Computed values

Within r2SCAN+rVV10, orthorhombic Sr5Ag2N (space group Fmmm) is found to have a volume of 34.0 Å³/atom. Within r²SCAN, CaV3Sb4 (space group Fmmm) is found to have a volume of 21.6 Å³/atom. Within r²SCAN, KVNiAs2 (space group I-4m2) is found to have a volume of 21.0 Å³/atom. Within r²SCAN, rhombohedral Mg2Fe3P (space group R-3m) is found to have a volume of 13.6 Å³/atom. monoclinic Sr2DyPuO6 (space group P2_1/c) was studied in r2SCAN+U, where its volume equals 15.2 Å³/atom. As measured, C8H8N2Br2 (C2/m) has a volume of 12.27 Å³/atom (295 K, diffraction). monoclinic C8H8N2Br2 (space group C2/m) was studied in r2SCAN+rVV10, where its volume equals 11.6 Å³/atom. Within r²SCAN, hexagonal TiIrAl (space group P6_3/mmc) is found to have a volume of 14.8 Å³/atom. rhombohedral Cs4Pm3BiS8 (space group R-3m) was studied in r2SCAN+rVV10, where its volume equals 30.3 Å³/atom. orthorhombic Sr2AlGe3 (space group Fmmm) was studied in r²SCAN, where its volume equals 25.5 Å³/atom. Within r2SCAN+U, monoclinic MnAuO3 (space group P2_1/m) is found to have a volume of 13.0 Å³/atom. Within r²SCAN, Ba6Sr2Ir (space group Immm) is found to have a volume of 57.8 Å³/atom. monoclinic Tl2AgInBr6 (space group P2_1/c) was studied in r2SCAN+rVV10, where its volume equals 30.2 Å³/atom.